Calculated properties

Within r²SCAN, Mn6CoAl3 (R-3m) is found to have a net magnetic moment of 0.6 μB per atom.
Within r²SCAN, the Sr-Pt-Au compound Sr2Pt9Au8 (R-3m) is found to have a net magnetic moment of 0.0 μB per atom.
Within r²SCAN+rVV10, the Ba-Zn-Sn compound BaZnSn (P63/mmc) is found to have a net magnetic moment of 0.0 μB per atom.
Within GGA-PBE, antifluorite Rb2O is found to have a net magnetic moment of 0.0 μB per atom.
Within r²SCAN, Mn3CN (I4mm) is found to have a net magnetic moment of 0.0 μB per atom.
Within r²SCAN+U, cobalt fluoride (Co5F12) (P-1) (remark: the magnetic order is undecided) is found to have a net magnetic moment of 0.5 μB per atom.
Within GGA-PBE, calcium fluoride (CaF2) (Fddd) is found to have a net magnetic moment of 0.0 μB per atom.
potassium tantalum selenide (KTaSe3) (P63mc) was studied in r²SCAN, where its net magnetic moment equals 0.0 μB per atom.
Within r²SCAN, potassium tin iodide (KSnI3) (Pnma) is found to have a net magnetic moment of 0.0 μB per atom.
barium samarium oxide (BaSm2O4) (Pnma) was studied in r²SCAN+rVV10 (remark: 4f moments left out), where its net magnetic moment equals 0.0 μB per atom.
NaB3C (P4/mbm) was studied in r²SCAN, where its net magnetic moment equals 0.0 μB per atom.
Mn2Rb2OSe2 (I4/mmm) was studied in r²SCAN, where its net magnetic moment equals 0.0 μB per atom.
Within r²SCAN+rVV10, mercury platinum chloride (HgPtCl6) (R3) is found to have a net magnetic moment of 0.0 μB per atom.
Zn3SeO6 (R3) was studied in r²SCAN, where its net magnetic moment equals 0.0 μB per atom.
Mn2SO6H2 (C2/c) was studied in r²SCAN+U+rVV10, where its net magnetic moment equals 0.0 μB per atom.
Within r²SCAN, the Ta-Ni compound TaNi3 (Pmmn) is found to have a net magnetic moment of 0.0 μB per atom.
Within r²SCAN, cesium nickel iodide (Cs2NiI6) (Fm-3m) is found to have a net magnetic moment of 0.0 μB per atom.
Within r²SCAN, lanthanum rhodium telluride (La5RhTe4) (R-3m) is found to have a net magnetic moment of 0.0 μB per atom.
Within r²SCAN, the Fe-Mn-Al compound Fe2MnAl (Fm-3m) is found to have a net magnetic moment of 1.9 μB per atom. When Fe2MnAl (Fm-3m) is measured, the saturation moment per atom is 0.395 μB (magnetization).
Within GGA-PBE, barium nickel arsenide (BaNi3As3) (Pm-3n) is found to have a net magnetic moment of 0.0 μB per atom.
Within r²SCAN, potassium calcium copper fluoride (KCaCuF6) (R-3m) is found to have a net magnetic moment of 0.0 μB per atom.
MnHg3Te2Cl4 (C2/m) was studied in r²SCAN+rVV10, where its net magnetic moment equals 0.0 μB per atom.
titanium aluminum germanide (Ti6AlGe) (P-6m2) was studied in r²SCAN, where its net magnetic moment equals 0.0 μB per atom.
Within HSE, LiBO2 (Pna21) is found to have a net magnetic moment of 0.0 μB per atom.